With DFT-PBE, we obtain for Ag5Al (P2/m) a calculated density of 8.986 g/cc, an average nearest-neighbor distance of 2.842 Å, a cell length a of 5.020 Å, a b-axis length of 2.943 Å, a c-axis length of 7.086 Å and an angle β between the conventional lattice vectors a and c of 91.36 °. With DFT-r2SCAN, we obtain for Y3Ag2AuMg3 (Amm2) a calculated density of 6.015 g/cc, an average nearest-neighbor distance of 2.886 Å, a cell length a of 4.567 Å, a b-axis length of 13.03 Å, a c-axis length of 6.981 Å and an average distance from Ag to its 6 nearest neighbors of 2.948 Å. With DFT-PBE, we obtain for In2AgAu5O4 (Pm) a calculated density of 9.549 g/cc, an average nearest-neighbor distance of 2.100 Å, a cell length a of 5.159 Å, a b-axis length of 7.538 Å, a c-axis length of 6.200 Å and an angle β between the conventional lattice vectors a and c of 91.04 °. With DFT-PBEsol, we obtain for YSc3In2P6 (C2/m, monoclinic) a calculated density of 4.471 g/cc, an average nearest-neighbor distance of 2.665 Å, a cell length a of 12.14 Å, a b-axis length of 5.407 Å, a c-axis length of 7.662 Å and an angle β between the conventional lattice vectors a and c of 109.2 °. With DFT-PBEsol, we obtain for Ta3MoW2N6 (P3, trigonal) a calculated density of 13.69 g/cc, an average nearest-neighbor distance of 2.055 Å, a cell length a of 5.151 Å, a c-axis length of 5.756 Å, an average distance from Mo to its 3 nearest neighbors of 2.019 Å and an average distance from W to its 3 nearest neighbors of 2.065 Å. With DFT-PBEsol, we obtain for Si4Ge3C (P-43m, cubic) a calculated density of 3.965 g/cc, an average nearest-neighbor distance of 2.143 Å, a cell length a of 5.233 Å, an average distance from Ge to its 4 nearest neighbors of 2.364 Å and an average distance from C to its 4 nearest neighbors of 2.010 Å. Calculations on Cd2Hg2Zn4P4Br3Cl (Fmm2) with DFT-PBEsol yield a calculated density of 5.259 g/cc, an average nearest-neighbor distance of 2.420 Å, a cell length a of 8.159 Å, a b-axis length of 17.37 Å, a c-axis length of 11.46 Å and an average distance from Br to its 2 nearest neighbors of 2.649 Å. With DFT-PBEsol, we obtain for NaAgRe2O8 (I-4) a calculated density of 6.404 g/cc, an average nearest-neighbor distance of 1.874 Å, a cell length a of 5.355 Å, a c-axis length of 11.42 Å, an average distance from Ag to its 8 nearest neighbors of 2.530 Å and an average distance from Na to its 8 nearest neighbors of 2.539 Å. Calculations on HfVPd2Ni4Ge4 (I4mm, tetragonal) with DFT-PBEsol yield a calculated density of 9.747 g/cc, an average nearest-neighbor distance of 2.412 Å, a cell length a of 5.148 Å, a c-axis length of 12.44 Å, an average distance from Hf to its 9 nearest neighbors of 2.729 Å and an average distance from V to its 9 nearest neighbors of 2.676 Å. Calculations on CaZn3Cu2 (P6/mmm, hexagonal) with DFT-PBEsol yield a calculated density of 6.331 g/cc, an average nearest-neighbor distance of 2.606 Å, a cell length a of 5.207 Å, a c-axis length of 4.059 Å, an average distance from Zn to its 6 nearest neighbors of 2.551 Å and an average distance from Cu to its 6 nearest neighbors of 2.525 Å. Measurements on CoNb3S6 (P6322) find a density of 5.14 g/cm³ (X-ray) and a = 5.76, c = 11.86 Å (single crystal, single-crystal X-ray diffraction). With DFT-PBEsol, we obtain for CoNb3S6 (P6322) a calculated density of 5.510 g/cc, an average nearest-neighbor distance of 2.330 Å, a cell length a of 5.683 Å, a c-axis length of 11.42 Å and an average distance from Nb to its 6 nearest neighbors of 2.461 Å. In experiments on SrCl2 (Fm-3m), the density is 3.05 g/cm³ (288 to 298 K). With DFT-PBEsol, we obtain for SrCl2 (P-62m, hexagonal) a calculated density of 3.575 g/cc, an average nearest-neighbor distance of 2.967 Å, a cell length a of 7.635 Å, a c-axis length of 4.376 Å and an average distance from Sr to its 9 nearest neighbors of 3.054 Å. Calculations on HfPt2Se3S2Te (Cm, monoclinic) with r²SCAN+D3(BJ) yield a calculated density of 8.086 g/cc, an average nearest-neighbor distance of 2.495 Å, a cell length a of 18.55 Å, a b-axis length of 3.692 Å, a c-axis length of 5.992 Å and an angle β between the conventional lattice vectors a and c of 93.19 °. Experiment gives MnFe2O4 (Fd-3m) a density of 4.87 g/cm³ (spinel, X-ray density) and a = 8.5 Å. With DFT-PBE, we obtain for spinel MnFe2O4 (remark: not the ground state; doubtful) a calculated density of 5.098 g/cc, an average nearest-neighbor distance of 1.960 Å, a cell length a of 8.439 Å and an average distance from Mn to its 4 nearest neighbors of 1.921 Å. With DFT-PBEsol, we obtain for AlIn3 (Pm-3m, cubic) a calculated density of 6.540 g/cc, an average nearest-neighbor distance of 3.219 Å, a cell length a of 4.552 Å, an average distance from Al to its 12 nearest neighbors of 3.219 Å and an average distance from In to its 12 nearest neighbors of 3.219 Å. Calculations on InAlPAs (Pmn21, orthorhombic) with DFT-PBEsol yield a calculated density of 4.294 g/cc, an average nearest-neighbor distance of 2.452 Å, a cell length a of 4.064 Å, a b-axis length of 7.090 Å, a c-axis length of 6.650 Å and an average distance from Al to its 4 nearest neighbors of 2.423 Å. With DFT-PBE, we obtain for Fe3Mo (Fm-3m, cubic) a calculated density of 8.733 g/cc, an average nearest-neighbor distance of 2.534 Å, a cell length a of 5.852 Å, an average distance from Mo to its 8 nearest neighbors of 2.534 Å and an average distance from Fe to its 8 nearest neighbors of 2.534 Å. With DFT-PBEsol, we obtain for HfTiZr3N5 (Imm2, orthorhombic) a calculated density of 8.405 g/cc, an average nearest-neighbor distance of 2.212 Å, a cell length a of 3.166 Å, a b-axis length of 4.491 Å, a c-axis length of 15.84 Å and an average distance from Hf to its 6 nearest neighbors of 2.222 Å. Calculations on Ga2Al2Sb3As (R3m, rhombohedral) with DFT-PBE yield a calculated density of 4.617 g/cc, an average nearest-neighbor distance of 2.615 Å, a cell length a of 4.335 Å, a c-axis length of 42.01 Å, an average distance from Sb to its 4 nearest neighbors of 2.670 Å and an average distance from As to its 4 nearest neighbors of 2.573 Å. Calculations on TaZrTe3S (Pm, monoclinic) with PBE+D3(BJ) yield a calculated density of 7.505 g/cc, an average nearest-neighbor distance of 2.654 Å, a cell length a of 6.375 Å, a b-axis length of 3.659 Å, a c-axis length of 6.517 Å and an angle β between the conventional lattice vectors a and c of 90.46 °. With DFT-PBEsol, we obtain for Mn9Cu3C2N (P-3m1, trigonal) a calculated density of 7.502 g/cc, an average nearest-neighbor distance of 2.035 Å, a cell length a of 5.325 Å, a c-axis length of 6.518 Å, an average distance from N to its 6 nearest neighbors of 1.874 Å and an average distance from C to its 6 nearest neighbors of 1.886 Å. With DFT-r2SCAN, we obtain for Na3Ag5Se4 (P-43m, cubic) a calculated density of 5.676 g/cc, an average nearest-neighbor distance of 2.796 Å, a cell length a of 6.466 Å, an average distance from Na to its 4 nearest neighbors of 2.804 Å and an average distance from Ag to its 4 nearest neighbors of 2.797 Å. With DFT-PBEsol, we obtain for Pt2CoNi5 (Immm, orthorhombic) a calculated density of 13.09 g/cc, an average nearest-neighbor distance of 2.544 Å, a cell length a of 5.091 Å, a b-axis length of 5.213 Å, a c-axis length of 7.102 Å and an average distance from Ni to its 12 nearest neighbors of 2.554 Å. With DFT-r2SCAN, we obtain for HfZrTi2Si3Ge (Pm, monoclinic) a calculated density of 6.620 g/cc, an average nearest-neighbor distance of 2.560 Å, a cell length a of 5.168 Å, a b-axis length of 3.732 Å, a c-axis length of 6.796 Å and an angle β between the conventional lattice vectors a and c of 91.03 °. With DFT-PBEsol, we obtain for PdPt2Au2Ag (Amm2, orthorhombic) a calculated density of 17.47 g/cc, an average nearest-neighbor distance of 2.773 Å, a cell length a of 4.718 Å, a b-axis length of 2.776 Å, a c-axis length of 14.49 Å and an average distance from Pt to its 12 nearest neighbors of 2.819 Å. Calculations on Hf4CN3 (Pm-3m, cubic) with DFT-PBE yield a calculated density of 13.37 g/cc, an average nearest-neighbor distance of 2.285 Å, a cell length a of 4.569 Å, an average distance from C to its 6 nearest neighbors of 2.285 Å and an average distance from N to its 6 nearest neighbors of 2.285 Å. With DFT-PBE, we obtain for AlGa3O6 (R3, rhombohedral) a calculated density of 5.328 g/cc, an average nearest-neighbor distance of 1.911 Å, a cell length a of 5.035 Å, a c-axis length of 14.14 Å, an average distance from Al to its 6 nearest neighbors of 1.947 Å and an average distance from Ga to its 6 nearest neighbors of 2.035 Å. Calculations on Sr4Pt3AuAs4 (P63/mmc, hexagonal) with DFT-PBE yield a calculated density of 8.072 g/cc, an average nearest-neighbor distance of 2.780 Å, a cell length a of 8.682 Å, a c-axis length of 9.028 Å, an average distance from Pt to its 3 nearest neighbors of 2.482 Å and an average distance from Au to its 3 nearest neighbors of 2.582 Å. Calculations on TaTiNb2O8 (Pmmm, orthorhombic) with DFT-r2SCAN yield a calculated density of 6.496 g/cc, an average nearest-neighbor distance of 2.001 Å, a cell length a of 2.966 Å, a b-axis length of 6.809 Å, a c-axis length of 6.867 Å and an average distance from Nb to its 6 nearest neighbors of 2.050 Å. With DFT-r2SCAN, we obtain for BaCaHf2O6 (I-42m) a calculated density of 7.683 g/cc, an average nearest-neighbor distance of 2.185 Å, a cell length a of 5.731 Å, a c-axis length of 8.296 Å and an average distance from Hf to its 6 nearest neighbors of 2.076 Å. Calculations on ScAuSi (P-62m, hexagonal) with DFT-PBEsol yield a calculated density of 8.824 g/cc, an average nearest-neighbor distance of 2.607 Å, a cell length a of 6.680 Å, a c-axis length of 3.944 Å and an average distance from Au to its 12 nearest neighbors of 2.891 Å. Calculations on HfZrSiGeO8 (I-4, tetragonal) with DFT-PBE yield a calculated density of 6.648 g/cc, an average nearest-neighbor distance of 1.808 Å, a cell length a of 4.845 Å, a c-axis length of 10.61 Å, an average distance from Ge to its 4 nearest neighbors of 1.796 Å and an average distance from Si to its 4 nearest neighbors of 1.683 Å.